Simulation summary

With EAM (force field), we obtain for MgNi3PdAg4 (Imm2, no. 44) a K0 of 113 GPa.
Calculations on the neutral V_Nb defect in A15 Nb3Au (cell size N_atoms = 32) with r2SCAN yield a mean radial displacement of the defect's first coordination shell (positive outward) of -0.023 Å and a maximum atomic displacement in the host lattice of 0.080 Å.
With HSE06, we obtain for Cu2InGaSe4 (I-4, no. 82) a K0 of 26 GPa.
Calculations on a neutral P-on-Zn antisite in Ca2AgZn2P3 (P63/mmc) (48-atom cell, from the pure elements) with optPBE-vdW (remark: doubtful: it includes the strain energy of another functional's geometry) yield a defect formation enthalpy ΔHf of 2.39 eV.
Calculations on the neutral Au_Yb defect (4-fold site) in Yb5Au3 (I4/mcm, no. 140) (32-atom supercell, Yb-rich conditions) with HSE06 (remark: doubtful: it includes the strain energy of another functional's geometry) yield a defect formation enthalpy ΔHf of 1.10 eV.
With HSE06, we obtain for Pb substituting for In (6-fold site) in In2Ga2S3Te (Pm) (1 in 8) (remark: doubtful: it includes the strain energy of another functional's geometry) a ΔE_sub of 1.11 eV.
Calculations on the (1 0 0) face of PdIn (C2/m, no. 12) (slab thickness = 12.2 Å) with PET-OMAD-S (machine-learned potential) yield a surface formation energy of 1.48 J m-2.
With r2SCAN, we obtain for K2HF (P4/mmm, no. 123) a lattice parameter a of 3.851 Å and a unit-cell parameter c of 5.437 Å.
Calculations on the (0 1 0) face of HfFeB4 (Cmmm, no. 65) (slab thickness = 9.0 Å) with HSE06 (remark: doubtful: it includes the strain energy of another functional's geometry) yield a surface formation energy of 3.07 J m-2.
With PBEsol, we obtain for Hf2ZrCo3 (P4/mmm, no. 123) a lowest zone-centre optic mode frequency (negative when imaginary) of 58.85 cm^-1.
Calculations on the (10-10) face of La3In2Ga (P-3m1, no. 164) (slab thickness = 18.8 Å) with r²SCAN+SOC yield a calculated band gap of 0.00 eV.
With r2SCAN, we obtain for RbCdSbBr6 (P312, no. 149) a ΔEf of -1.23 eV atom⁻¹.
With rVV10, we obtain for ZrFe4Si2 (P4_2/mnm, no. 136) (remark: doubtful: it includes the strain energy of another functional's geometry) a ΔEf of -0.43 eV atom⁻¹.
Calculations on BaCaZn2Sn2 (Imm2, no. 44) with r2SCAN yield a DOS near EF (about ±0.4 eV) of 0.246 states/eV per atom.
Calculations on ordered Sc0.2Al0.8N (Cm, no. 8) with revM11 yield a calculated largest spacing between adjacent energy levels near the Fermi level of 9.536 eV and a calculated energy gap between occupied and unoccupied states of 9.536 eV. When Sc0.2Al0.8N (wurtzite, P63mc) is measured, the band gap is 5.4 eV (film, optical absorption).
With HSE06, we obtain for the (0001) surface of Ta2Nb5 (R-3m) (6.6 Å film) a work function of 3.73 eV.
Calculations on the (0 1 0) face of KLiCu2Cl4 (I222, no. 23) (slab thickness = 11.0 Å) with HISS yield an ionization potential of 7.29 eV.
Calculations on DyTlSe2 (R-3m, no. 166) with HSE06 yield a net magnetic moment μ of 1.24 μB/atom.
Calculations on Cu substituting for Ir in D019 WIr3 (P63/mmc) (1 in 18) with HSE06 yield a ΔE_sub of 1.25 eV.
With LDA, we obtain for the (010) surface of SrPt2InSb (P21/m) (9.0 Å film) a work function of 4.04 eV.
With HSE06, we obtain for the neutral Mo_Ni defect (site 2 of 2) in MoPtNi2 (Pnma, no. 62) (32-atom supercell, elemental reference states) (remark: doubtful: it includes the strain energy of another functional's geometry) a defect formation enthalpy ΔHf of 0.27 eV.
With PBEsol, we obtain for InCrO2 (R-3m, no. 166) a transverse wave speed cT in a polycrystalline solid of 2.978 km/s and an elastic Debye temperature θD of 426.2 K.
With EV93, we obtain for Cu2CrGaO4 (C2/m, no. 12) a highest spin moment of any atom of 2.797 Bohr magnetons.
Calculations on Ta4Pt (P-1, no. 2) with EAM (force field) yield a V/N of 17.8 A^3/atom.
With r2SCAN, we obtain for the neutral V_Ga defect (site 2 of 2) in InGa3Al2N6 (P2, no. 3) (cell size N_atoms = 24) (remark: doubtful: two programs disagree under PBEsol) a calculated largest spacing between adjacent energy levels near the Fermi level of 0.642 eV.
Calculations on Cd2Mg2SSe3 (Cm, no. 8) with r2SCAN yield an effective mass of electrons of 0.18 m_0.
Calculations on the (10-10) face of ZrRhAs (P-62m, no. 189) (slab thickness = 22.9 Å) with PBEsol (remark: doubtful: the cell's symmetry or starting geometry may have kept it from a lower structure) yield a DOS near EF (about ±0.2 eV) of 0.552 states/eV per atom.
With SOGGA, we obtain for Ge2Sn2STe3 (P4mm) a V/N of 26.3 A^3/atom.
With WC, we obtain for the neutral H_i defect in Ta2VO6 (P-31m, no. 162) (cell size N_atoms = 27) a net spin magnetic moment per cell of 8.001 Bohr magnetons and a highest spin moment of any atom of 2.360 Bohr magnetons.
Calculations on Pd3Ag2Sn (P2/m) with PBEsol yield a K0 of 152 GPa.
With PBEsol, we obtain for PtAg4Cu3 (Pmmm) a DOS near EF (about ±0.4 eV) of 0.289 states/eV per atom, a polycrystalline shear modulus in the Voigt-Reuss-Hill approximation of 44.30 GPa, a Hill Young's modulus EH of 121.0 GPa, a frequency of the highest optical mode at Γ in the computed cell of 209.3 cm^-1, a Poisson's ratio (Hill) of 0.365 and a speed of sound (longitudinal, polycrystalline) of 4.228 km/s.
Calculations on the K_Ba defect in cubic perovskite BaMoO3 (Pm-3m, no. 221) (K doping level: 25%) with HSE06 yield a DOS near EF (about ±0.4 eV) of 0.295 states/eV per atom.